Computed values

Task: estimate the HSE06@PBE result for the (0 1 0) face of gamma-AlH3 (7.4 Å film).
Answer: IP 7.69 eV

Q: What does PBE+D3(BJ) give for Cl substituting for Se (site 2 of 3) in Ga4TeSe3 [P3m1] (16.7% Cl)?
A: The average distance from the dopant site to its 3 nearest neighbors is 2.686 Å and the volumetric strain based on volume per atom is -1.746 %.

Q: What does DFT (PBE) give for the (11-20) surface of HfZrN2 [P-6m2] (4.8 Å film)?
A: The average nearest-neighbor distance ⟨d_NN⟩ is 2.116 Å, the slab thickness between the outermost nuclei is 3.059 Å and the minimum interatomic distance is 2.058 Å.

Task: estimate the optB88-vdW result for P replacing N in B1 C2 N1 [P222_1] (under -0.8% of biaxial strain in the (010) plane, 1 in 8) (remark: doubtful: it includes the strain energy of another functional's geometry).
Answer: substitutional energy 4.40 eV

Task: estimate the PET-OMat-S (machine-learned potential) result for Hg5 S3 Te6 Zn4 [P1].
Answer: polycrystalline transverse sound velocity 1.600 km s⁻¹ and Debye temperature from elastic constants 171.4 K

Task: estimate the MACE-MPA-0 (machine-learned potential) result for a sheet of BiSbTe3 [Cm] (1 layer) (remark: doubtful: it includes the strain energy of another functional's geometry).
Answer: formation enthalpy -0.20 eV per atom

Task: estimate the BLYP result for the (110) surface of MnPtSb [F-43m] (6.6 Å film).
Answer: net spin moment 1.34 μ_B/atom

Q: What does DFT (PBEsol) give for ordered Hf0.25Zr0.75 [P6_3/mmc]?
A: The a is 6.355 Å, the c-axis lattice parameter is 5.090 Å, the ρ is 8.437 g cm⁻³, the average nearest-neighbor distance ⟨d_NN⟩ is 3.134 Å and the minimum interatomic distance is 3.134 Å.

Q: What does r2SCAN meta-GGA give for a neutral Na vacancy in NaMgBO3 [C2/c] (36-atom cell, from the pure elements)?
A: The E_form is 4.01 eV.

Task: estimate the DFT (PBEsol) result for the (110) surface of TiRuTe [F-43m] (4.3 Å film).
Answer: specific surface energy 1.45 J m⁻²

Task: estimate the PBE+D3(BJ) result for Li4CdP2 [R-3m].
Answer: m_h* (harmonic average over directions) 0.641 m_0

Q: What does r2SCAN meta-GGA give for the (10-10) face of wurtzite Si0.5Ge0.5 (16.9 Å film, hydrogen-capped)?
A: The electron affinity is 3.54 eV.

Task: estimate the r2SCAN+D3(BJ) result for a sheet of ZrMo2O8 [P-3m1] (2 layers).
Answer: electron affinity 5.57 eV

Task: estimate the PW91 result for the (11-20) face of ordered Ga0.5Al0.5P [R3m] (11.6 Å film).
Answer: electron affinity 4.41 eV

Task: estimate the DFT (PBEsol) result for Al4AsP3 [Pm-3m].
Answer: bulk modulus B 104 GPa

Q: What does PBE0@PBE give for a freestanding sheet of α-GeSe [Pnma] (3 layers)?
A: The calculated E_g^dir is 2.130 eV.
Measurements on GeSe (Pnma) find a smallest direct gap of 1.52 eV (nanostructure, 4 layers, diffuse reflectance).

Task: estimate the PET-MAD-S 1.6 (machine-learned potential) result for the (11-20) face of As1 Ga1 In1 N1 [R3m] (5.6 Å film).
Answer: specific surface energy 0.21 J m⁻²

Task: estimate the MACE-MPA-0 (machine-learned potential) result for the (11-20) face of C2 W1 Zr1 [P-6m2] (9.1 Å film).
Answer: specific surface energy 2.51 J m⁻²

Q: What does PBE+D3(BJ) give for a neutral vacant Te site in ordered GaTe0.5Se0.5 [P-3m1] (32-atom cell)?
A: The average outward relaxation of the first-neighbor shell around the defect is -0.295 Å and the max. displacement of host atoms is 0.311 Å.

Task: estimate the DFT (PBE) result for Hf replacing Nb in Nb1 P1 [I4_1md] (1 in 18) (remark: doubtful: it includes the strain energy of another functional's geometry).
Answer: substitutional energy -0.34 eV

Q: What does Vashishta (force field) give for alpha-cristobalite SiO2?
A: The V/N is 13.5 Å3/atom.
Experimentally, it has a volume of 14.40 Å³/atom (338 K, diffraction).

Q: What does PBE0@PBE give for NaAlSSe [R3m]?
A: The calculated E_gap is 3.36 eV.

Task: estimate the DFT (PBE) result for CuAl2-type CrSb2.
Answer: density of states N(E) averaged over approximately E_F ± 0.4 eV 0.688 states/eV per atom, near-E_F spin polarization 22.43 % and maximum site-projected spin moment 2.229 μ_B
In the lab, CrSb2 (phase not stated) shows an ordered moment of 1.94 μB (for Cr, 4 K, neutron diffraction).

Task: estimate the r2SCAN meta-GGA result for Y replacing Ba in tetragonal BaO2 (1 in 8).
Answer: a 3.804 Å, c-axis lattice parameter 6.779 Å, average distance from the dopant site to its 10 nearest neighbors 2.569 Å and volumetric strain based on volume per atom -1.422 %

Task: estimate the vdW-DF-C09 result for the (1 1 0) face of Au1 Rb1 [Pm-3m] (11.9 Å film).
Answer: IP 2.18 eV

Task: estimate the PET-OMat-S+D3(BJ) (machine-learned potential) result for a neutral vacant S site in ordered WS0.5Se1.5 [P-1] (24-atom cell, from the pure elements).
Answer: E_form 3.87 eV

Q: What does MACE-MPA-0 (machine-learned potential) give for Ge replacing B (next to 6 B) in icosahedral boron arsenide (B6As) (1 in 24)?
A: The substitutional energy is 2.00 eV.

Task: estimate the DFT (PBEsol) result for the (1 0 0) face of α-cristobalite-like CO2 [P4_12_12] (6.1 Å film) (remark: doubtful: it includes the strain energy of another functional's geometry).
Answer: specific surface energy -0.40 J m⁻²

Q: What does r2SCAN+rVV10 give for the (1 1 0) face of Co1 Ge6 Ni1 Ru1 [Imm2] (6.6 Å film)?
A: The electron work function is 4.88 eV.

Task: estimate the r2SCAN meta-GGA result for O substituting for C in HfNbCN [P-6m2] (1 in 8) (remark: doubtful: it includes the strain energy of another functional's geometry).
Answer: substitutional energy -2.94 eV

Task: estimate the MS2 result for the (11-20) face of Al1 B1 N2 [P3m1] (8.6 Å film) (remark: doubtful: it includes the strain energy of another functional's geometry).
Answer: specific surface energy 1.06 J m⁻²

Task: estimate the r2SCANh result for Ta replacing Hf in ordered Hf0.5Zr0.5O2 [I4_1/a] (1 in 4).
Answer: calculated widest DOS gap near the Fermi level E_F 4.108 eV, calculated HOMO-LUMO energy gap ΔE_HL 0.884 eV, total magnetization of the cell 0.999 μ_B and maximum site-projected spin moment 0.727 μ_B